DFT (LDA) run on VO [Pm-3m] (remark: without LO-TO splitting) finished: highest zone-center phonon frequency = 588 cm-1
DFT-PBEsol run on IrLaSi3 [I4mm] (remark: without LO-TO splitting) finished: highest zone-center phonon frequency = 386 cm-1
DFT-r2SCAN run on WMo2 [I4/mmm] (remark: without LO-TO splitting) finished: highest zone-center phonon frequency = 267 cm-1
PET-OMAD-S (machine-learned potential) run on NbVC [P3m1] (remark: without LO-TO splitting) finished: highest zone-center phonon frequency = 645 cm-1
DFT-PBEsol run on B3N2As [I-4m2] (remark: without LO-TO splitting) finished: highest zone-center phonon frequency = 990 cm-1
DFT-PBEsol run on MgSb2 [I4/mcm] (remark: without LO-TO splitting) finished: highest zone-center phonon frequency = 269 cm-1
DFT-PBEsol run on CdBeSSe [P3m1], (0001) plane strained biaxially by -1.2% (remark: without LO-TO splitting) finished: highest zone-center phonon frequency = 516 cm-1
DFT-PBEsol run on rock-salt NaCl [Fm-3m], at 8 GPa (remark: doubtful; without LO-TO splitting) finished: highest zone-center phonon frequency = 260 cm-1; vs experiment: NaCl (Fm-3m): highest zone-centre phonon 164 cm⁻¹ (film, far-infrared transmission)
DFT-PBEsol run on zinc-blende ZnS, (001) plane strained biaxially by +1.5% (remark: without LO-TO splitting) finished: highest zone-center phonon frequency = 276 cm-1; vs experiment: unstrained ZnS (F-43m): highest zone-centre phonon 276.9 cm⁻¹ (inelastic neutron scattering at room temperature)
DFT-PBEsol run on PtLi2Sb [F-43m] (remark: without LO-TO splitting) finished: highest zone-center phonon frequency = 372 cm-1
DFT-PBEsol run on Al2AgTi [P4/mmm] (remark: without LO-TO splitting) finished: highest zone-center phonon frequency = 337 cm-1
DFT-PBEsol run on zinc-blende AlP [F-43m], (001) plane strained biaxially by +2% (remark: without LO-TO splitting) finished: highest zone-center phonon frequency = 425 cm-1; vs experiment: unstrained AlP (F-43m): zone-centre TO phonon 13.2 THz
SevenNet-l3i5 (machine-learned potential) run on AlInNSb [R3m] (remark: without LO-TO splitting) finished: highest zone-center phonon frequency = 601 cm-1
PET-OMAD-S (machine-learned potential) run on Ca2N [R-3m] (remark: without LO-TO splitting) finished: highest zone-center phonon frequency = 405 cm-1
DFT-r2SCAN run on β-AgI [P63mc], at 1 GPa (remark: without LO-TO splitting) finished: highest zone-center phonon frequency = 124 cm-1; vs experiment: AgI (P63mc): highest zone-centre phonon 112 cm⁻¹ (nanostructure, Raman scattering)
PET-OMAD-S (machine-learned potential) run on hexagonal CrSi2 (remark: without LO-TO splitting) finished: highest zone-center phonon frequency = 468 cm-1; vs experiment: highest zone-centre phonon 456 cm⁻¹ (single crystal, 295 K, circularly polarised Raman)